Calculations on tetragonal SrRuO₃ in I4/mcm, no. 140 (at 4.5 GPa) with GGA-PBEsol yield a cell volume per atom of 11.6 Å³/atom. Experiment gives SrRuO3 (Pnma) at ambient pressure a volume of 12.08 Å³/atom (diffraction). With MS0, we obtain for Ca4H6BrCl in C2/m a harmonic mean of the directional hole effective masses of 0.309 m_e. Calculations on ordered Cd₂Se₀.₅S₀.₅Po in Fmm2, no. 42 with r²SCAN yield an E − E(I-4 ordering) of 20.80 meV/atom. Calculations on SrAg₂S₂ in I4/mmm, no. 139 with optB88-vdW yield a bulk modulus B0 of 63 GPa.